Calculations on delta-WN in P-6m2 with PET-OMAD-S (machine-learned potential) yield a formation enthalpy of -0.30 eV/atom. In experiments on it, the formation enthalpy is -24.5 kJ/mol (δ, WC-type, 298 K).

With PET-OMat-S+D3(BJ) (machine-learned potential), we obtain for a neutral As vacancy defect in ZB gallium arsenide (32-atom supercell, As-rich conditions) a defect formation energy of 3.06 eV.

With DFT-PBE, we obtain for CdHgSe2 in Pmn21 a formation enthalpy of -0.41 eV/atom.

With MEAM (force field), we obtain for c-silicon a bulk modulus of 99 GPa. Experiment gives it a bulk modulus of 98.8 GPa (isothermal).

Calculations on the (11-20) face of WMoC2 in P-6m2 (film 4.3 angstroms in thickness) with DFT-PBEsol yield a surface energy γ of 4.00 J m⁻².

Calculations on Y3InO6 in Pc with DFT-PBEsol yield an electron effective mass of 0.44 m₀.

Calculations on a neutral Ir vacancy in CuIrAl in Pmmm (24-atom cell) with DFT-PBEsol yield an average outward relaxation of the first-neighbor shell around the defect of -0.047 angstrom and a maximum host-atom displacement of 0.061 angstrom.

Calculations on Ga3AlAs4 in Cm with DFT-PBE yield a formation enthalpy of -0.37 eV/atom.

With DFT-PBE, we obtain for Bi substituting for Si in beta-Si3N4 in P63/m (1 in 12) a unit-cell parameter a of 7.811 angstrom, a c lattice constant of 2.993 angstrom, an average of the 4 shortest interatomic distances from the doping site of 2.128 angstrom and a per-atom volume change ΔV/V_0 of 6.188 %.

With DFT-PBE, we obtain for CoNi2Si3Ge3 in Imm2 an average distance from Ge to its 4 nearest neighbors of 2.409 angstrom.

Calculations on Rb2TeSe4 in C2/m with DFT-PBEsol yield a formation enthalpy of -0.62 eV/atom.

Calculations on a neutral Bi vacancy in BiSb in R3m (32-atom cell, Bi-rich) with DFT-PBEsol yield a defect formation energy of 1.77 eV.

Calculations on a two-dimensional (2D) nanosheet of LaLu3Te12 with DFT-PBE yield a work function Φ of 4.76 eV.

Calculations on beta-copper aluminum oxide with DFT-PBEsol yield a V/N of 10.9 Å^3/atom. In the lab, CuAlO2 (R-3m) shows a volume of 10.04 Å³/atom (diffraction).

Calculations on the (010) face of HfTiN2 in C2/m (film 4.6 angstroms in thickness) with PET-MAD-S 1.6 (machine-learned potential) yield a surface energy γ of 3.17 J m⁻².

Calculations on Zn at the Ni position in NiFe in R-3m (1 out of 16) with MACE-MPA-0 (machine-learned potential) yield a substitution energy E_sub of -0.05 eV.

With DFT-PBEsol, we obtain for neutral H at an interstitial site in CuAu-ordered GaAlN2 (32-site supercell, all Δμ = 0 relative to the elemental phases) a defect formation energy of 3.02 eV.

With DFT-r2SCAN, we obtain for the (11-20) face of Pb3C2Ge in P3m1 (film 4.0 angstroms in thickness) (remark: doubtful: it includes the strain energy of another functional's geometry) a surface energy γ of 0.58 J m⁻².

Calculations on a neutral Te-on-Sb antisite (next to 2 Se and 4 Te) in Sb4Se3Te3 in P-1 (30-site supercell, all Δμ = 0 relative to the elemental phases) with DFT-PBEsol yield a defect formation energy of 0.82 eV.

With DFT-PBEsol, we obtain for a thin (001)-oriented layer of palladium (ca. 10 Å thick, outermost palladium exchanged for platinum) a density of states within about 0.2 eV of the Fermi energy of 2.157 states/eV per atom.

With Stillinger-Weber (force field), we obtain for Hg5Se2Te3 in Imm2 a G_VRH of 15.80 GPa, an E_VRH of 42.50 GPa, an isotropic Poisson ratio (VRH) of 0.345, a longitudinal wave velocity of the polycrystalline aggregate of 2.858 km s⁻¹, a polycrystalline shear wave velocity of 1.391 km s⁻¹ and a Debye temperature from elastic wave velocities of 147.5 K.

Calculations on a neutral Li vacancy defect (6-fold site) in Li4AgF5 in C2/m (30-site supercell, all Δμ = 0 relative to the elemental phases) with SevenNet-l3i5 (machine-learned potential) yield a defect formation energy of 4.28 eV.

With DFT (LDA), we obtain for spinel iron orthogermanate a magnetic moment of 1.14 Bohr magnetons per atom.

With PET-OMAD-S (machine-learned potential), we obtain for the (110) face of HfZr2N3 in I4/mmm (film 4.6 angstroms in thickness) a surface energy γ of 1.46 J m⁻².

Calculations on HfZrTi3N5 in Imm2 with r2SCAN+rVV10 (remark: doubtful: it includes the strain energy of another functional's geometry) yield an enthalpy of mixing ΔH_mix from the Immm end members HfZr4N5 and HfTi4N5 of 29.84 meV atom⁻¹.

Calculations on TiSiN2O in Cm with DFT-PBE yield a unit-cell parameter a of 5.365 angstrom, a cell length b of 9.617 angstrom, a c lattice constant of 5.238 angstrom, a calculated density of 2.990 g/cm3, a mean NN distance of 1.731 angstrom and an angle β between the conventional lattice vectors a and c of 99.58 degrees.

Calculations on a neutral C-on-Si antisite in SnSi3C4 in P-43m (32-site supercell, all Δμ = 0 relative to the elemental phases) with MACE-MPA-0 (machine-learned potential) yield a defect formation energy of 4.34 eV.

With PBEsol+D3, we obtain for In substituting for Ga in zinc-blende GaP in F-43m (1 in 16) a theoretical widest band gap in the vicinity of the Fermi level of 1.444 eV and a theoretical energy separation between the highest filled and lowest empty states of 1.444 eV. In experiments on undoped GaP (F-43m), the band gap is 2.2 eV.

Calculations on AlBP2 in Imm2 with PBE+D3(BJ) yield a V/N of 17.7 Å^3/atom.

With DFT-PBE, we obtain for Na substituting for Sc in MgScGe2 in Amm2 (14.3% Na) a density of states within about 0.4 eV of the Fermi energy of 0.443 states/eV per atom.

With DFT-PBE, we obtain for In2Al2As2SbP in Pm a bulk modulus of 56 GPa.

Calculations on a thin (110)-oriented layer of iron rhodium (ca. 10 Å thick, outermost iron exchanged for aluminum) with DFT-PBEsol yield a mean NN distance of 2.542 angstrom, a thickness d from the bottommost to the topmost atom of 8.523 angstrom and a nearest-neighbor distance between a substituted site and the rest of the film of 2.579 angstrom.